Calculated properties

[DFT (PBEsol)] ZrHfN2 (P4/mmm), (110) surface, 11.3 Å film: average nearest-neighbor distance ⟨dNN⟩ = 2.218 Å, height difference between the highest and lowest nuclei in the film = 9.244 Å, minimum nearest-neighbour distance = 2.143 Å
[DFT (PBEsol)] GaCo, thin (110)-oriented layer, about 12 Å thick, with Hf for the outermost Ga: work function Φ = 4.22 eV
[DFT (PBE)] Y2C electride (R-3m), (11-20) surface, 5.4 Å film: average nearest-neighbor distance ⟨dNN⟩ = 2.312 Å, height difference between the highest and lowest nuclei in the film = 3.574 Å, minimum nearest-neighbour distance = 2.276 Å
[DFT-LDA] phosphorus triiodide (PI3) (R-3, rhombohedral): hole effective mass (harmonic mean over directions) = 1.006 mₑ, G_Hill = 16.85 GPa, isotropic Young's modulus in the Voigt–Reuss–Hill (VRH) scheme = 42.50 GPa, elastic stiffness constant C11 = 59.89 GPa, elastic stiffness constant C12 = 16.45 GPa, elastic stiffness constant C13 = 17.00 GPa
[optB86b-vdW] hexagonal lanthanum oxysulfide (11-20), 6.1 Å film (remark: doubtful: it includes the strain energy of another functional's geometry): surface energy γ = 1.15 J m-2
[DFT (PBEsol)] manganese phosphide (MnP), thin (100)-oriented layer, about 8 Å thick, with B for the outermost P: work function Φ = 4.99 eV
[r2SCAN meta-GGA] TiNbGe4 (F222): D(E) averaged from about 0.2 eV below to about 0.2 eV above EF = 0.332 states/eV per atom
[MACE-MPA-0 (machine-learned potential)] Ge4TeS3 (Pm-3m, cubic): θD from the mean sound velocity = 314.6 K
[DFT (PBEsol)] SrBa3Te4 (Pm-3m, cubic): average ε∞ = 6.318, polarization-averaged long-wavelength refractive index = 2.514, birefringence Δn (ne − no) = 0.000
[MACE-MPA-0 (machine-learned potential)] 4H-silicon carbide (10-10), 8.0 Å film, hydrogen-capped: E_surf with the bulk solid and H2 molecules as reference states = -0.376 J m-2
[rVV10] Sn2Pb3Ge3Te2Se6 (Cm): atomic volume = 29.4 Å³ per atom
[HSE06 hybrid DFT] calcium ruthenium trioxide (CaRuO3) (I4/mcm, tetragonal): calculated energy band gap = 0.00 eV [lab value: CaRuO3 (Pnma): band gap = 0 eV (a metal, no gap)]
[HSE06@PBE] SnGe2N4 (0 1 0) (P21/m, monoclinic), 4.8 Å film: calculated lowest direct band-gap energy E_dir = 0.975 eV
[DFT (PBEsol)] SnGeO4 (Cmmm), (010) surface, 16.4 Å film: IP = 7.33 eV
[RPBE] KInBr2 (P-3m1), neutral Br interstitial, 36-atom cell, from the pure elements (remark: doubtful: it includes the strain energy of another functional's geometry): E_f = 0.90 eV
[DFT (PBEsol)] orthorhombic nickel germanide (0 0 1), 5.7 Å film: surface energy γ = 1.59 J m-2